Calculated properties

When VCl4 (space group #10) is calculated with r2SCAN+U+rVV10, the computed lowest direct bandgap is 1.42 eV.

When Li4BiS2Cl3 (space group #166) is calculated with hybrid DFT (HSE06), the computed lowest direct bandgap is 2.56 eV.

We ran GW (G0W0 from r2SCAN) on ordered Ba0.45Sr0.55O (space group #166) and found that its computed VBM–CBM gap is 4.72 eV.

When Ba2BiNbO6 (space group #87) is calculated with DFT (r2SCAN), the magnetization M is 0.00 μ_B/atom.

We ran hybrid DFT (HSE06) on CsCd4S4Br (space group #156) and found that its volume per atom is 28.5 Å^3/atom.

When Hf5Ge3B (space group P63/mcm) is calculated with r2SCAN+rVV10, the D_calc is 12.11 g/cm^3, the E_compound − E_competing phases is 10 meV per atom, the cohesive energy is 6.60 eV/atom and the D(EF) is 0.54 per eV per atom.

We ran DFT (r2SCAN) on BaZnO2 (space group #62) and found that its volume per atom is 15.8 Å^3/atom. Measurements on BaZnO2 (P3121) find a volume of 17.00 Å³/atom (diffraction).

When Mn3FeAsSe3 (space group #8) is calculated with DFT (r2SCAN), the magnetization M is 0.00 μ_B/atom.

When RbV3Sb5 (space group P6/mmm) is calculated with r2SCAN+rVV10, the site magnetic moment (max.) is 1.17 μB and the magnitude of the spin polarization at the Fermi level is 34 %.

When Sr2InRuO6 (space group #86) is calculated with DFT (r2SCAN), the D_calc is 6.21 g/cm^3, the E_compound − E_competing phases is -14 meV per atom and the cohesive energy is 5.15 eV/atom.

When Lu2Te3 (space group Fddd) is calculated with r2SCAN+D4, the D_calc is 7.41 g/cm^3. As measured, it has a density of 7.8 g/cm³ (orthorhombic, 298 K).

When Fe4O5Cl2 (space group #71) is calculated with r2SCAN+U+rVV10, the computed VBM–CBM gap is 2.17 eV.

We ran DFT (r2SCAN) on ZrWCo4Ga2 (space group #141) and found that its formation energy from the elements is -0.28 eV/atom.

When LuYCl6 (space group #9) is calculated with r2SCAN+rVV10, the magnetization M is 0.00 μ_B/atom.

When KMgH3 (space group Pm-3m) is calculated with DFT (r2SCAN), the computed lowest direct bandgap is 5.29 eV.

We ran r2SCAN+rVV10 on Li2HgCl4 (space group #82) and found that its formation energy from the elements is -1.52 eV/atom.